Calculated properties

When Nb<sub>3</sub>Te<sub>5</sub>Se in Cm is calculated with PBE, the volume is 25.3 Å³/atom. When 4H-silicon carbide (starting from P63mc structure 1) is calculated with PBE, the volume is 10.6 Å³/atom. In the lab, SiC (R3m) shows a volume of 10.36 Å³/atom (diffraction). When Y211 in Immm is calculated with PBEsol, the volume is 13.5 Å³/atom. When BaY2CuO5 (Pnma) is measured, the volume is 13.65 Å³/atom (diffraction). We ran PET-OMAD-S (machine-learned potential) on ScLiSTe in Pmm2 and found that its volume is 21.7 Å³/atom. When Ru<sub>3</sub>IrO<sub>8</sub> in Cmmm ((010) biaxial strain, ε = -2%) is calculated with LAK, the volume is 10.6 Å³/atom. When NbCrMo in P3m1 is calculated with MACE-MPA-0 (machine-learned potential), the volume is 15.1 Å³/atom. When Sc<sub>2</sub>Fe<sub>17</sub>C<sub>3</sub> in R-3m (ε_[0001] = +1.2%, uniaxial) is calculated with SevenNet-l3i5 (machine-learned potential), the volume is 11.7 Å³/atom. We ran rigid-ion Morse (force field) on Mg<sub>3</sub>Zn<sub>5</sub>O<sub>8</sub> in P3m1 (P3m1 ordering, 25% unlike pairs) and found that its volume is 11.8 Å³/atom. When Y<sub>6</sub>ScInN<sub>8</sub> in C2/m (ε_[001] = -2.4%, uniaxial) is calculated with PET-MAD-S 1.6 (machine-learned potential), the volume is 13.8 Å³/atom. We ran MACE-MPA-0 (machine-learned potential) on kesterite Ag<sub>2</sub>ZnSiSe<sub>4</sub> (ε_[100] = +2%, uniaxial) and found that its volume is 25.0 Å³/atom. When β-Sn3N4 in P63/m is calculated with PBE, the volume is 17.4 Å³/atom. We ran PBE on Ta5Nb3C8 in R3m and found that its volume is 11.2 Å³/atom.